Calculated properties

tetragonal FeMn2Cl6 (space group P4_2/mnm, no. 136) was studied in r2SCAN+U+rVV10, where its ΔE vs. competing phases equals 14 meV per atom.
monoclinic RhTeI (space group C2/m, no. 12) was studied in an optimally tuned hybrid with spin-orbit coupling, where its theoretical electronic band gap equals 0.80 eV.
Within r²SCAN, monoclinic ThTe2Se (space group P2_1/m, no. 11) is found to have a magnetization M of 0.00 μ_B/atom.
trigonal Mg2SrN2 (space group P-3m1, no. 164) was studied in r²SCAN, where its modulus of elasticity in shear equals 77 GPa and its E equals 185 GPa.
CaN (space group C2/m) was studied in r²SCAN, where its magnetization M equals 0.00 μ_B/atom.
cubic MoVTi2 (space group F-43m, no. 216) was studied in GGA-PBE, where its magnetization M equals 0.00 μ_B/atom.
Ti2Pt6Al7 (space group R-3) was studied in r²SCAN, where its crystal density equals 9.83 g/cm^3, its ΔE vs. competing phases equals 45 meV per atom, its cohesive energy per atom equals 5.58 eV per atom and its density of states at the Fermi energy equals 0.30 per eV per atom.
Within GGA-PBE, hexagonal ZnMn2 (space group P6/mmm, no. 191) is found to have a crystal density of 7.50 g/cm^3, a ΔE vs. competing phases of 101 meV per atom, a cohesive energy per atom of 2.89 eV per atom and a density of states at the Fermi energy of 0.71 per eV per atom.
monoclinic Tl3Eu (space group C2/m, no. 12) was studied in r²SCAN, where its crystal density equals 10.71 g/cm^3, its ΔE vs. competing phases equals 61 meV per atom, its cohesive energy per atom equals 2.39 eV per atom and its density of states at the Fermi energy equals 0.48 per eV per atom.
trigonal EuLi2Te2 (space group P-3m1, no. 164) was studied in GGA-PBE, where its largest atomic magnetic moment equals 6.89 μ_B, its saturation magnetic polarisation J_s equals 0.58 T and its energetic preference for ferromagnetism over the lowest-lying alternative ordering equals 0.0 meV per magnetic atom.
Within r²SCAN, cubic CoFeLiGe (space group F-43m, no. 216) is found to have an E_form of -0.16 eV per atom.
monoclinic NbRuNa2O6 (space group P2_1/c, no. 14) was studied in r²SCAN, where its magnetization M equals 0.00 μ_B/atom.
Within r2SCAN+rVV10, rhombohedral HfMgO3 (space group R-3, no. 148) is found to have an E_form of -3.46 eV per atom.
Within GGA-PBE, cubic PtBaGe (space group P2_13, no. 198) is found to have an atomic volume of 26.6 A^3/atom. In the lab, PtBaGe (P213) shows a volume of 25.59 Å³/atom (diffraction).
Within HSE, orthorhombic CuNa2As (space group Cmcm, no. 63) is found to have a magnetization M of 0.00 μ_B/atom.
orthorhombic ZrS2 (space group Pnnm, no. 58) was studied in GGA-PBE, where its magnetization M equals 0.00 μ_B/atom.
tetragonal PdLaSi (space group I4_1md, no. 109) was studied in r²SCAN, where its E_form equals -0.99 eV per atom.
Within GGA-PBE, LaAuIn (space group P-62m) is found to have a theoretical electronic band gap of 0.00 eV.
Within HSE, monoclinic V2K2Rb2O7 (space group C2/m, no. 12) is found to have a theoretical minimum direct band gap of 5.18 eV.
Within HSE, triclinic Ta2Hf3Zn2O13 (space group P-1, no. 2) is found to have a theoretical minimum direct band gap of 4.91 eV, a crystal density of 7.22 g/cm^3 and a ΔE vs. competing phases of 104 meV per atom.
Within HSE, rhombohedral Th2SrO2N2 (space group R-3m, no. 166) is found to have a theoretical minimum direct band gap of 3.21 eV.
Within G0W0@r2SCAN, rhombohedral BaHfB2O6 (space group R-3, no. 148) (start: r²SCAN) is found to have a G0W0-corrected r2SCAN minimum direct band gap of 7.74 eV and a difference between the direct and fundamental band gaps (G0W0 from r2SCAN) of 0.05 eV.
Within r²SCAN, η-Co6Mo6C is found to have a crystal density of 9.69 g/cm^3, a ΔE vs. competing phases of 33 meV per atom, a cohesive energy per atom of 5.36 eV per atom and a density of states at the Fermi energy of 0.70 per eV per atom.
monoclinic Ti3Mg2F15 (space group P2/m, no. 10) was studied in r²SCAN, where its E_form equals -3.70 eV per atom.